sillenite-type Bi12TiO20 / PBE0 / calculated minimum direct band gap: 4.71 eV
cesium copper niobium selenide Cs2CuNbSe4 [Fddd, no. 70], on the r2SCAN+rVV10 structure / HISS / calculated minimum direct band gap: 3.21 eV
claudetite (As2O3) [P21/c, no. 14] / B3LYP (remark: it relaxed far from the starting structure) / calculated minimum direct band gap: 5.97 eV [observed: band gap = 4.0 eV (monoclinic)]
iron germanide Fe2Ge3 [P-4c2, no. 116] / revPBE+D3 / calculated minimum direct band gap: 0.13 eV
thallium mercury selenide Tl2Hg3Se4 [C2/c, no. 15], on the r2SCAN+rVV10 structure / G₀W₀@r²SCAN / calculated minimum direct band gap: 2.05 eV [observed: optical gap = 1.57 eV (at an unstated temperature)]
HoN [Fm-3m] / OFR2 (remark: 4f levels left out) / calculated minimum direct band gap: 0.49 eV [observed: HoN (Fm-3m): smallest direct gap = 1.48 eV (film, optical spectroscopy)]
Bi3O4Cl [C2/c] / HSE06+D3 / calculated minimum direct band gap: 3.58 eV
Cs2CdGe3S8 [P212121, no. 19], on the r2SCAN+rVV10 structure / LC-ωPBE / calculated minimum direct band gap: 8.45 eV [observed: band gap = 3.38 eV (orthorhombic)]
Magnéli phase Ti4O7 / r²SCANh / calculated minimum direct band gap: 1.02 eV
cesium thulium cadmium telluride CsTmCdTe3 [Cmcm, no. 63] / HSE (remark: 4f levels left out) / calculated minimum direct band gap: 2.30 eV [observed: band gap = 2.01 eV (orthorhombic)]
Na2In2GeSe6 [Cc, no. 9] / GGA-PBE / calculated minimum direct band gap: 1.41 eV [observed: band gap = 2.47 eV (monoclinic)]
Cs3Nb2AsSe11 [Cc, no. 9] / HSEsol / calculated minimum direct band gap: 2.05 eV
LiBaB9O15 [R-3c, no. 167], on the r2SCAN structure / evGW0 / calculated minimum direct band gap: 9.37 eV
KAg2SbS4 [I-42m] / HSE / calculated minimum direct band gap: 2.39 eV
LuCd4O(BO3)3 [Cm, no. 8] / HSEsol / calculated minimum direct band gap: 3.89 eV
h-LuMnO3 [P63cm, no. 185] / HSEsol / calculated minimum direct band gap: 2.66 eV [observed: LuMnO3 (P63cm): smallest direct gap = 1.5 eV (film, direct Tauc plot)]